DFT results

| crystal | symmetry | system | theory | remark | result | measured |
|---|---|---|---|---|---|---|
| AgHg$_{2}$InSe$_{3}$S | Cm | - | PET-OMat-S+D3(BJ) (machine-learned potential) | - | volume 28 Å³/atom | - |
| francium thallium niobium selenide FrTl$_{2}$NbSe$_{4}$ | I$\bar{4}$2m | - | r2SCAN | - | density 6.072 g/cm³; mean distance to the nearest neighbour 2.778 Å; lattice constant a 7.996 Å; lattice constant c 8.903 Å; mean distance from Se to its nearest neighbour 2.410 Å | - |
| reidite (zirconium orthosilicate) | - | +2.4% biaxial strain in the (001) plane | PET-OMAD-S+D3(BJ) (machine-learned potential) | - | volume 10 Å³/atom | unstrained ZrSiO4 (I41/a): volume 9.81 Å³/atom (diffraction) |
| calcium lead tin telluride CaPb$_{2}$SnTe$_{4}$ | P4/mmm | -2.4% biaxial strain in the (001) plane | PBEsol | doubtful | static dielectric constant 102 | - |
| NbMoSeTe$_{3}$ | P3m1 | +3% biaxial strain in the (0001) plane, other dimensions held | rVV10 | without LO-TO splitting | highest zone-center phonon frequency 252 cm-1 | - |
| MoP | P63/mmc | - | r2SCAN | - | density 7.297 g/cm³; mean distance to the nearest neighbour 2.450 Å; lattice constant a 3.237 Å; lattice constant c 12.73 Å; mean distance from the P site to its 6 nearest neighbours 2.455 Å | MoP (P-6m2): density 7.34 g/cm³ |
| intermetallic V$_{6}$RuCo | Pm$\bar{3}$ | - | r2SCAN | - | phonon-limited resistivity at 300 K 29 μΩ cm | - |
| Cs$_{2}$Pb$_{2}$Br$_{3}$Cl$_{3}$ | Cm | - | r2SCAN | - | hole mass (harmonic mean over directions) 0.753 m_e; highest zone-centre vibration of the computed cell 188.3 cm⁻¹; energy of mixing from CsPbBr3 and CsPbCl3 in the Cmcm structure 3.158 meV/atom | - |